First-principles data

Calculations on ordered SiAs0.5P0.5 [Cm] with PBE+D3(BJ) yield a volume per atom of 21 Å^3/atom.

Calculations on zinc metatitanate (ZnTiO3) [Pna21] with PBE yield a volume per atom of 10 Å^3/atom.

Calculations on Al3Ga3As4P2 [Cm] with GFN1-xTB (tight binding) yield a volume per atom of 22 Å^3/atom.

Calculations on Cs2AgInClF5 [I4mm] with PBEsol yield a volume per atom of 20 Å^3/atom.

Calculations on ordered AlAs0.5P0.5 [P-4m2] with LAK yield a volume per atom of 22 Å^3/atom.

Calculations on ordered Ga0.5Al0.5N [Pmc21] with PBEsol yield a volume per atom of 11 Å^3/atom.

With PBEsol, we obtain for cesium hexafluorobromate (CsBrF6) [R-3] a volume per atom of 18 Å^3/atom. When it is measured, the volume is 17.48 Å³/atom (diffraction).

With MEAM (force field), we obtain for PdNi [R-3m] a volume per atom of 13 Å^3/atom.

Calculations on GeSc2Te4 [I-4m2] with PBE yield a volume per atom of 29 Å^3/atom.

Calculations on SrMgC2O6 [Pmc21] with r²SCAN yield a volume per atom of 11 Å^3/atom.

Calculations on Ga3AlP3As [Cm] with LDA yield a volume per atom of 21 Å^3/atom.

Calculations on CuAlI4 [C2/m] with PBE+D3(BJ) yield a volume per atom of 31 Å^3/atom.

Calculations on gallium fluoride (GaF3) [Pm-3m] with LDA yield a volume per atom of 13 Å^3/atom. When GaF3 (R-3c) is measured, the volume is 11.77 Å³/atom (293 K, diffraction).

With EAM (force field), we obtain for AuCuAl4 [I422] a volume per atom of 17 Å^3/atom.

With LDA, we obtain for AlBP2 [Cm] a volume per atom of 15 Å^3/atom.

With SevenNet-0 (machine-learned potential), we obtain for Ba3Sr3Pb2SO [I-42m] a volume per atom of 35 Å^3/atom.

Calculations on ZrSi2O6 [C222] with PBE yield a volume per atom of 18 Å^3/atom.

Calculations on cadmium telluride (CdTe) with Stillinger-Weber (force field) yield a volume per atom of 34 Å^3/atom. When CdTe (F-43m) is measured, the volume is 34.01 Å³/atom (diffraction).

With LDA, we obtain for GeSb2Se2Te2 [R3m] a volume per atom of 27 Å^3/atom.

With PBEsol, we obtain for Na2Mg2SbP [Cm] a volume per atom of 28 Å^3/atom.

With PBE, we obtain for InSc2AlO6 [Cm] a volume per atom of 13 Å^3/atom.

Calculations on titanium monosilicide (TiSi) [Cmmm] with MACE-MPA-0 (machine-learned potential) yield a volume per atom of 14 Å^3/atom.

With SevenNet-l3i5 (machine-learned potential), we obtain for Ti2Ni2GeSi [Pmn21] a volume per atom of 14 Å^3/atom.

Calculations on In3Se2S [Cm] with SevenNet-0+D3(BJ) (machine-learned potential) yield a volume per atom of 28 Å^3/atom.

With LDA, we obtain for Li2TaNbO6 [R3] a volume per atom of 10 Å^3/atom.

Calculations on TiTaC2 [P4/mmm] with r²SCAN yield a volume per atom of 11 Å^3/atom.

With PET-OMat-S (machine-learned potential), we obtain for NiPt2Fe3 [C2/m] a volume per atom of 13 Å^3/atom.

With r2SCAN+D3(BJ), we obtain for GaHfP2F [Amm2] a volume per atom of 19 Å^3/atom.

With PBEsol, we obtain for AgCu2Sn [Pmn21] a volume per atom of 15 Å^3/atom.

With LDA, we obtain for MgAl3 [P63/mmc] a volume per atom of 17 Å^3/atom.

With LDA, we obtain for ordered Mg0.25Zn0.75I2 [P-3m1] a volume per atom of 29 Å^3/atom.

With r2SCAN+D3(BJ), we obtain for K2RbAu3Sb2 [R3m] a volume per atom of 31 Å^3/atom.